DFT results

r²SCAN predicts that a WTiO4(100) slab (Pmma) (3.9 Å film) has a work function Φ of 4.4 eV.

PBE predicts that MnSnGe (P4/nmm) (remark: not the ground state) has a volume per atom of 19 Å³ per atom.

MACE-MPA-0 (machine-learned potential) predicts that TaVH (Cm) has a bulk modulus K of 186 GPa.

PBE predicts that a neutral vacant In site (VIn) (site 6 of 6) in In6AlP2As5 (P1) (28-atom cell) (remark: doubtful) has a total spin moment per cell of 0.451 μ_B and a maximum atom-resolved spin moment of 0.100 μ_B.

PBE+D3(BJ) gives Si3Ge3N8 (R-3m) a reciprocal of the direction-averaged inverse hole effective mass of 0.821 m_e.

SevenNet-l3i5 (machine-learned potential) predicts that the (0001) surface of CoNi3 (P63/mmc) (6.0 Å film) has a surface energy of 2.2 J/m^2.

PET-OMAD-S (machine-learned potential) predicts that Ga4Al2SbAs5 (Cm) has a ΔE_f of -0.3 eV/atom.

rVV10 gives an atomically thin sheet of VCrP2Se8 (C2) (2 layers) an average nearest-neighbor distance of 2.310 angstrom, a distance between the outermost atomic planes of 10.44 angstrom and an avg. interlayer spacing of 6.450 angstrom.

PBE predicts that PdNi3Si4 (P21/m) has an electronic DOS in a window of about ±0.4 eV centered on the Fermi energy of 0.308 states/eV per atom.

PBE gives a rock-salt BaS(110) slab (17.8 Å film) a conduction band minimum below the vacuum level of 1.9 eV. Experiment gives BaS (cubic, Fm-3m) an electron affinity of 0.84 eV (800 K).

PBEsol gives a neutral Sb-on-In antisite (next to 1 As and 3 Sb) in In2AsSb (P3m1) (36-atom cell, from the pure elements) (remark: doubtful) a formation enthalpy of 1.3 eV.

PBEsol predicts that a CaMnBi2(100) slab (P4/nmm) (4.5 Å film) (remark: not the ground state) has an electronic DOS in a window of about ±0.2 eV centered on the Fermi energy of 0.481 states/eV per atom and a maximum atom-resolved spin moment of 3.573 μ_B.

revPBE predicts that ordered Al0.5In0.5N (P4/mmm) has a computed minimum direct band gap of 2.482 eV. In the lab, Al0.5In0.5N (alloy, wurtzite, P63mc) shows an optical gap of 2.56 eV (film, sputtered on sapphire, degenerate n-type 10^20-10^21 cm-3, Burstein-Moss shifted).

PET-OMat-S (machine-learned potential) gives L12 MnNi3 (Pm-3m) a volume per atom of 11 Å³ per atom. Measurements on it find a volume of 11.60 Å³/atom (diffraction).

PBEsol gives a pyrite-type RuS2(001) slab (8.4 Å film) an E_vac − E_VBM of 5.0 eV.

PBEsol predicts that a neutral vacant Al site (VAl) (site 3 of 4) in Ag2CuAl9 (P4/mmm) (24-atom cell) (remark: doubtful) has an electronic DOS in a window of about ±0.4 eV centered on the Fermi energy of 0.360 states/eV per atom.